DFT results

PBE predicts that tetragonal Ni₂CoSc₃Sb₃ (space group I4̄m2) has a volume of 19 Å³ per atom.
Experimentally, InLiSe2 (Pna21) has a density of 4.47 g/cm³ (orthorhombic). r2SCAN predicts that orthorhombic InLiSe₂ (space group Pna2₁) has a density of 4.39 g/cm³, an energy above competing phases of -82 meV/atom and a cohesive energy of 3.31 eV/atom.
Experiment gives ZnKP (P63/mmc) a volume of 24.48 Å³/atom (diffraction). r2SCAN predicts that hexagonal ZnKP (space group P6₃/mmc) has a volume of 24 Å³ per atom.
PBE predicts that tetragonal UPS (space group I4mm) has a density of 8.83 g/cm³, an energy above competing phases of -58 meV/atom, a cohesive energy of 5.46 eV/atom and a states at Fermi level of 1.83 per eV per atom.
HSE06 under pressure (with r²SCAN's cells and pressures) predicts that cubic HgF₂ has a least direct HSE06 gap's slope with the logarithm of the volume of -0.21 eV.
r²SCAN+rVV10 predicts that orthorhombic HgThPo₃ (space group Cmcm) has a magnetic moment of 0.0 μB per atom.
r2SCAN predicts that Lu2O2Te (space group P-3m1) has a theoretical least direct gap of 0.79 eV.
Experiment gives Co5Y (P6/mmm) a volume of 14.06 Å³/atom (diffraction). r2SCAN gives CaCu5-type Co₅Y a volume of 14 Å³ per atom.
PBE predicts that trigonal Mg₈Gd (space group P3̄m1) has a formation energy of 0.0 eV per atom.
r²SCAN+rVV10 predicts that orthorhombic Pt₃KCsSe₄ (space group Fmm2) has a formation energy of -0.8 eV per atom.
HSE06 gives rhombohedral SnPbTl₂F₆ (space group R3) a theoretical band gap of 3.7 eV.
r2SCAN predicts that MgScSe2 (space group P-3m1) has a density of 4.58 g/cm³, an energy above competing phases of 69 meV/atom, a cohesive energy of 4.28 eV/atom and a states at Fermi level of 0.49 per eV per atom.
Experimentally, NaBF4 (Cmcm) has a formation enthalpy of -3.1865 eV/atom (298 K). r2SCAN gives NaBF4 (space group P-4) a formation energy of -3.1 eV per atom.
PBE predicts that monoclinic Na₂B₂S₅ (space group C2/c) has a magnetic moment of 0.0 μB per atom.
RPBE against the same mixture predicts that U2ONS2 (space group P-4m2) (compare: mixture) has an energy in RPBE above the mixture of its competing phases of 14 meV per atom.
r2SCAN gives hexagonal Al₃GaTi₂Zr₃ (space group P6₃/mcm) (remark: the magnetic order is undecided) a magnetic moment of 0.2 μB per atom.